DFT results

r2SCAN meta-GGA predicts that Sc3Pd2In3 (space group P-62m) has an average volume per atom of 20 Å3/atom.

r2SCAN meta-GGA predicts that AlCu3Ba4 (space group Pmm2, orthorhombic) has an average volume per atom of 33 Å3/atom.

r2SCAN+U predicts that K4NpO10S2Cl (space group P2/c, monoclinic) has an average volume per atom of 18 Å3/atom.

r2SCAN+rVV10 predicts that InRb2Br5 (space group I4mm, tetragonal) has an average volume per atom of 38 Å3/atom.

r2SCAN meta-GGA predicts that Zn3La2 (space group Fdd2, orthorhombic) has an average volume per atom of 24 Å3/atom.

r2SCAN meta-GGA predicts that Pd3CuAg3O8 (space group C2/m, monoclinic) has an average volume per atom of 14 Å3/atom.

r2SCAN+rVV10 gives Tl2Rb2Cl5 (space group Ima2, orthorhombic) an average volume per atom of 35 Å3/atom.

r2SCAN meta-GGA gives Cu6Hf2Mg (space group P6/mmm, hexagonal) an average volume per atom of 15 Å3/atom.

r2SCAN meta-GGA gives SnTi2HfC (space group P4/mmm, tetragonal) an average volume per atom of 16 Å3/atom.

r2SCAN meta-GGA gives La8PdCu2 (space group C2/m) an average volume per atom of 30 Å3/atom.

r2SCAN meta-GGA predicts that Ca3Pt4Ga7 (space group C2/m) has an average volume per atom of 18 Å3/atom.

r2SCAN meta-GGA predicts that Pd9Sc5Si7 (space group P-6, hexagonal) has an average volume per atom of 16 Å3/atom.

r2SCAN meta-GGA gives Pd2SrGe (space group R-3m, rhombohedral) an average volume per atom of 22 Å3/atom.

r2SCAN meta-GGA gives Y2VPt3Ge4 (space group P-4m2) an average volume per atom of 18 Å3/atom.

r2SCAN+rVV10 predicts that TlSbSe2 (space group P2_1/m, monoclinic) has an average volume per atom of 28 Å3/atom. Measurements on TlSbSe2 (Cmmm) find a volume of 28.21 Å³/atom (diffraction).

r2SCAN meta-GGA predicts that AuPdRhBa6 (space group P-31c, trigonal) has an average volume per atom of 45 Å3/atom.

r2SCAN meta-GGA predicts that BiPd12Mn3 (space group P4/mmm, tetragonal) has an average volume per atom of 15 Å3/atom.

r2SCAN meta-GGA predicts that Co3Ni2CuS8 (space group R3m, rhombohedral) has an average volume per atom of 15 Å3/atom.

r2SCAN meta-GGA gives Pd3Sr2Si (space group R-3m, rhombohedral) an average volume per atom of 20 Å3/atom.

r2SCAN meta-GGA predicts that orthorhombic copper(II) tantalate (space group Pmmm, orthorhombic) has an average volume per atom of 12 Å3/atom.

r2SCAN meta-GGA gives In2Mg2Ba (space group I4/mmm, tetragonal) an average volume per atom of 30 Å3/atom.

r2SCAN meta-GGA gives CsKAu2 (space group Amm2) an average volume per atom of 37 Å3/atom.

r2SCAN meta-GGA gives GaAu2Mg8 (space group Immm, orthorhombic) an average volume per atom of 20 Å3/atom.

r2SCAN meta-GGA predicts that Ag7S2BrCl2 (space group Imm2, orthorhombic) has an average volume per atom of 24 Å3/atom.

r2SCAN meta-GGA predicts that BaRh2SnP (space group I4mm) has an average volume per atom of 23 Å3/atom.

r2SCAN meta-GGA gives AuTh2Si3 (space group P-6m2, hexagonal) an average volume per atom of 21 Å3/atom.

r2SCAN meta-GGA predicts that AlZn4Sr5 (space group P4/mmm, tetragonal) has an average volume per atom of 30 Å3/atom.

r2SCAN+rVV10 predicts that B1 rubidium bromide has an average volume per atom of 40 Å3/atom. Experiment gives it a volume of 40.65 Å³/atom (diffraction).

r2SCAN+rVV10 predicts that Bi3Ba2 (space group Immm, orthorhombic) has an average volume per atom of 38 Å3/atom. In the lab, it shows a volume of 38.43 Å³/atom (293 K, diffraction).

r2SCAN+rVV10 gives Na2Tl3InBr6 (space group C2/m) an average volume per atom of 32 Å3/atom.

r2SCAN meta-GGA gives MgCu4Au (space group F-43m) an average volume per atom of 14 Å3/atom.

r2SCAN meta-GGA gives Ag5Zn2Ga5 (space group C2/m) an average volume per atom of 18 Å3/atom.